Computed values

With PBE0, we obtain for LiScS2 (R-3m, #166) (+2.25% uniaxial strain along [1-100]) a calculated lowest direct bandgap of 4.239 eV.
With DFT-LDA, we obtain for LiPbF3 (Pm-3m) a ΔHf of -2.7 eV/atom.
Calculations on RuAlN2 (P-4m2, #115) with GGA-PBEsol yield a volume of 11 Å^3/atom.
Calculations on Zn2Pb (Fm-3m, #225) with PET-OMAD-S (machine-learned potential) yield a wavenumber of the lowest-lying optical phonon at the Brillouin zone centre (negative if imaginary) of 99.64 cm^-1.
In experiments on unstrained InP (F-43m), the electron mass is 0.08 m_e (300 K). Calculations on zincblende InP (-1.2% uniaxial strain along [111]) with GGA-PBE yield an effective mass of electrons of 0.04 m_e.
Measurements on PtS (P42/mmc) find an optical gap of 0.8 eV (298 K). Calculations on PtS (P42/mmc) with DFT-LDA yield a calculated energy band gap of 0.3 eV.
When SiC (4H, P63mc) is measured, the band gap is 3.26 eV (300 K). Calculations on SiC (P3m1, #156) with GGA-PBEsol yield a calculated energy band gap of 1.6 eV.
Experimentally, CsI (CsCl structure, Pm-3m) has a longitudinal speed of sound of 2.212 km/s (polycrystal, derived from elastic constants and density, VRH average) and a transverse speed of sound of 1.267 km/s (polycrystal, derived from elastic constants and density, VRH average). Experimentally, CsI (CsCl type, Pm-3m) has a Poisson's ratio of 0.256 (300 K, Hill average of measured single-crystal constants, ultrasonic pulse). Experimentally, CsI (Pm-3m) has a Debye temperature of 124 K (single crystal, calorimetric, specific heat at 1.7-20 K). Calculations on B1 CsI with DFT-LDA yield a second-order elastic constant C44 of 1.84 GPa, a ν_VRH of 0.330, a polycrystalline longitudinal sound velocity of 2.208 km/s, a vt (polycrystal) of 1.112 km/s and a Debye temperature from elastic wave velocities of 99.68 K.
Measurements on Ag (Fm-3m) find a C44 of 43.7 GPa (single crystal, 293 K, isothermal), a Poisson's ratio of 0.37 (fcc, annealed), a longitudinal speed of sound of 3650 m/s (298 K), a transverse speed of sound of 1.61 km/s (polycrystal, 295 K) and a Debye temperature of 225 K (bulk). Calculations on Ag (Fm-3m) with GGA-PBEsol yield a second-order elastic constant C44 of 53.59 GPa, a ν_VRH of 0.365, a polycrystalline longitudinal sound velocity of 3.920 km/s, a vt (polycrystal) of 1.807 km/s and a Debye temperature from elastic wave velocities of 237.4 K.
With r²SCAN, we obtain for Nb2Mo (P-3m1, #164) a room-temperature resistivity of 9 μΩ-cm.
Calculations on D022 NbAl3 (I4/mmm) (-1% uniaxial strain along [110]) with GGA-PBEsol yield an electronic density of states near the Fermi level (within about 0.2 eV) of 0.132 states/eV per atom, a Drude plasma energy ħω_p averaged over directions of 1.704 eV, a direction-averaged ρλ of 68.50 10⁻¹⁶ Ω m², a strain energy of 1.565 meV atom⁻¹ and a uniaxial stress (tension positive) of -3.258 GPa.
Calculations on NaCl-type SrS (-0.5% uniaxial strain along [001]) with GGA-PBEsol yield a ν_VRH of 0.235, a polycrystalline longitudinal sound velocity of 5.179 km/s, a vt (polycrystal) of 3.049 km/s and a Debye temperature from elastic wave velocities of 337.5 K.
With SevenNet-0 (machine-learned potential), we obtain for ordered W0.5Mo0.5C (Imm2, #44) a volume of 11 Å^3/atom.
Calculations on NbMo (P4/mmm, #123) (3 + 3 superlattice) with MACE-MPA-0 (machine-learned potential) yield a ΔHf of -0.1 eV/atom.
With HSE, we obtain for antifluorite Rb2S (Fm-3m) (at 4 GPa) a calculated lowest direct bandgap of 4.126 eV.
When ScPtSb (F-43m) is measured, a = 6.312 Å (powder). With GGA-PBEsol, we obtain for half-Heusler ScPtSb a mass per unit volume of 9.553 g cm⁻³, an average nearest-neighbor distance ⟨dNN⟩ of 2.733 angstrom, a unit-cell edge length a of 6.313 angstrom and a Sc-site bond length averaged over the 4 nearest neighbours of 2.733 angstrom.